First-principles data

| Crystal | Space group | Case | Theory | Calculated band gap [eV] | experiment |
|---|---|---|---|---|---|
| delafossite ScCuO2(11-20) | R-3m, rhombohedral | 8.0 Å film | HSE06 | 3.49 | bulk ScCuO2 (3-layer polytype, R-3m): optical gap 3.88 eV (powder, UV-vis absorption spectra) |